HSE06+D4 run on gamma-GaSe, two-dimensional crystal, N = 3 layers finished: calculated minimum direct energy gap = 2.093 eV [observed: GaSe (R3m): band gap = 2.3 eV (film, doped, 3 layers, 77 K, Scanning tunnelling spectroscopy)]
PBEsol run on In4P2AsSb in Cm, (010) surface, 10.9 Å film finished: calculated minimum direct energy gap = 0.679 eV